Simulation summary

According to r²SCAN+rVV10, Ag2MnSiSe4 [I-42m] has an electron mass (in the ab plane) of 0.24 m_e and an electron mass (along c) of 0.29 m_e.
According to DFT-r2SCAN, Heusler Co2GaMn has an elastic constant (C11) of 264 GPa, an elastic constant (C12) of 158 GPa and an elastic constant (C44) of 158 GPa.
At the DFT-r2SCAN level, AlGa2RhSc3Sn2 [Amm2] shows a plasma frequency of 2.92 eV, a rms Fermi velocity of 4.65 ×10⁵ m/s, a resistivity times mean free path of 27.7 ×10⁻¹⁶ Ω m², a lowest plasma frequency of 2.91 eV, a highest plasma frequency of 2.93 eV and a resistivity times mean free path along best axis of 24.5 ×10⁻¹⁶ Ω m².
According to r²SCAN+rVV10 shifted to the HSE06 gap, CsPrS2 [P6_3/mmc] (remark: 4f levels left out) has an onset of direct absorption at 1 per μm of 3.47 eV, a calculated onset above band gap of 0.39 eV, an onset of direct absorption at 10 per μm of 3.67 eV, a direct absorption at 589 nm of 0.00 per μm and an efficiency of an ideal solar cell 0.5 μm thick by direct absorption of 1.2 %.
According to DFT-r2SCAN, Al2PdTi [P4/mmm] has a bulk modulus of 142 GPa.
According to DFT-r2SCAN, Al2FeNi [P4/mmm] has an energy of formation of -0.47 eV/atom. As measured, AlFe0.5Ni0.5 (alloy, Pm-3m) has a formation enthalpy of -89 kJ/mol (high-temperature direct synthesis calorimetry).
According to DFT-r2SCAN, GaMgPt4Sc2 [P4/mmm] has a states at Fermi level with spin-orbit coupling of 0.34 per eV per atom.
At the r²SCAN+rVV10 level, Ac2K3LaS6 [C2/m] shows an electrons per atom (filled shells, K 3p) of 6.0, a band centre from the valence band top (filled shells, K 3p) of -12.31 eV, an electrons per atom (filled shells, La 5d) of 1.7, an electrons per atom (filled shells, La 4f) of 0.2, a band centre from the valence band top (filled shells, La 4f) of -0.44 eV and an electrons per atom (filled shells, Ac 6d) of 1.8.
At the DFT-r2SCAN level, CuGeSbZr [P4/nmm] shows an interband ε2 (3 eV) of 18 and an interband ε2 (5 eV) of 11.
According to DFT-r2SCAN, F3Sc [P6/mmm] has a gap slope with pressure of 66.0 meV/GPa, a calculated gap slope with log volume of -4.72 eV, a calculated least direct gap slope with log volume of -5.31 eV and a hydrostatic bulk modulus of 71.5 GPa. Measurements on F3Sc (Pm-3m) find a bulk modulus of 61 GPa (290 K, neutron powder diffraction).
At the DFT-r2SCAN level, Au2Mg8Pd [C2/m] shows an absorption of a small sphere in water (400 to 700 nm) of 16 μm²/μm³ and an absorption of a small sphere in water (700 to 1350 nm) of 3.2 μm²/μm³.
At the DFT-r2SCAN level, As3AuIr4La2 [P-4m2] shows a permittivity at 633 nm (ε1) of 9.0 and a permittivity at 633 nm (ε2) of 18.
According to DFT-r2SCAN, CuNi3 [Cmmm] has an electrons per atom (filled shells, Ni 3d) of 8.8, a band centre from the Fermi level (filled shells, Ni 3d) of -2.10 eV, an electrons per atom (filled shells, Cu 3d) of 9.8 and a band centre from the Fermi level (filled shells, Cu 3d) of -3.05 eV.
At the r²SCAN shifted to the HSE06 gap level, La7YAl8O24 [Pm-3m] shows an onset of direct absorption at 10 per μm of 5.97 eV, a direct absorption at 589 nm of 0.00 per μm and an efficiency of an ideal solar cell 0.5 μm thick by direct absorption of 0.0 %.
At the DFT-r2SCAN level, WRuPd [Cmcm] shows a states at the Fermi level of 0.74 per eV per atom.
According to r²SCAN+rVV10, Ba2GeTe4 [Ama2] has a hole mass (along b) of 0.59 m_e, a hole mass (along c) of 1.1 m_e and a hole mass (along a) of 2.1 m_e.
At the DFT-r2SCAN level, F8Fr2Sb [C2/m] shows a mean Bader basin volume (Fr) of 41.4 Å³, a mean Bader basin volume (Sb) of 8.2 Å³ and a mean Bader basin volume (F) of 17.5 Å³.
At the DFT-r2SCAN level, MgCoB [P4/nmm] shows a field gradient Vzz (Mg) of -1.15 ×10²¹ V/m², a field gradient's asymmetry (Mg) of 0.00, a quadrupole coupling size (Mg) of 5.55 MHz, a highest NQR line (Mg) of 1.67 MHz, a field gradient Vzz (Co) of 2.26 ×10²¹ V/m² and a field gradient's asymmetry (Co) of 0.00.
At the r²SCAN+rVV10 shifted to the HSE06 gap level, C16H16ClNO2S [P-1] shows a refractive index at long wavelengths of 1.82, an electronic permittivity of 3.30, a refractive index at 589 nm of 1.88, a birefringence at long wavelengths of 0.328, a birefringence at 589 nm of 0.406 and a Abbe number of 16.
At the r²SCAN+rVV10 level, Ba2MgP2 [Cmc2_1] shows a hole mass (along a) of 0.45 m_e, a hole mass (along b) of 1.4 m_e and a hole mass (along c) of 1.5 m_e.
According to r²SCAN+U, Br9Cs3Li2Pu [P-3m1] has an electrons per atom (filled shells, Cs 5p) of 6.0, a band centre from the valence band top (filled shells, Cs 5p) of -6.88 eV, an electrons per atom (filled shells, Pu 6d) of 2.4, an electrons per atom (filled shells, Pu 5f) of 4.9, a band centre from the valence band top (filled shells, Pu 5f) of -2.24 eV and an electrons per atom (filled shells, Br 4p) of 5.5.
At the r²SCAN+U level, CrO4Y [P2_1/c] shows a mean spins with what they induce (Cr) of 1 μB.
According to DFT-r2SCAN, AlAu6Ga2 [P-62m] has a states at the Fermi level of 0.28 per eV per atom.
According to DFT-r2SCAN, Cu2Ni3Ti2 [C2/m] has a states at the Fermi level of 0.44 per eV per atom.
According to DFT-r2SCAN, BaCaPb [Pnma] has an energy of formation of -0.78 eV/atom.
According to r²SCAN with spin–orbit coupling, Ni3Pt2 [Fdd2] has a magnetic anisotropy constant of 0.63 MJ/m³, a magnetic anisotropy energy of 0.084 meV per magnetic atom, a magnetic anisotropy field of 2.7 T, a magnetic hardness parameter of 1.52, a bound on the energy product of 69 kJ/m³ and a spin magnetisation of 0.59 T.
At the DFT-r2SCAN level, Al3Ca3Pt [C2/m] shows a nearest neighbours (Pt–Al) of 2.47 Å, a nearest neighbours (Al–Al) of 2.71 Å, a nearest neighbours (Ca–Pt) of 3.11 Å and a nearest neighbours (Ca–Al) of 3.17 Å.
According to r²SCAN+U, Tl2AgCo3F12 [R-3m] has an energy above hull of 61 meV/atom, a density of 5.76 g/cm³ and a formation energy with spin-orbit coupling of -2.025 eV/atom.
According to DFT-r2SCAN, Ca2O4Si [P2_1/m] has a gap slope with pressure of 76.6 meV/GPa, a calculated gap slope with log volume of -5.72 eV, a calculated least direct gap slope with log volume of -5.69 eV and a hydrostatic bulk modulus of 74.6 GPa. Measurements on Ca2O4Si (P21/c) find a bulk modulus of 103 GPa (powder).
At the DFT-r2SCAN level, Al2Ge2Sr [I4/mmm] shows a mean Bader charge (Sr) of 1.44 e, a mean Bader charge (Al) of 1.69 e and a mean Bader charge (Ge) of -2.41 e.
At the r²SCAN+U+rVV10 shifted to the HSE06 gap level, AgBr6Tl2V [P-1] shows a refractive index at long wavelengths of 2.20, an electronic permittivity of 4.84, a refractive index at 589 nm of 2.35, a birefringence at long wavelengths of 0.026, a birefringence at 589 nm of 0.072 and an onset of direct absorption at 1 per μm of 2.36 eV.
At the r²SCAN+rVV10 level, C2H6OSe [P-1] shows a mean Bader charge (C) of -0.30 e, a mean Bader charge (H) of 0.08 e, a mean Bader charge (O) of -1.12 e and a mean Bader charge (Se) of 1.24 e.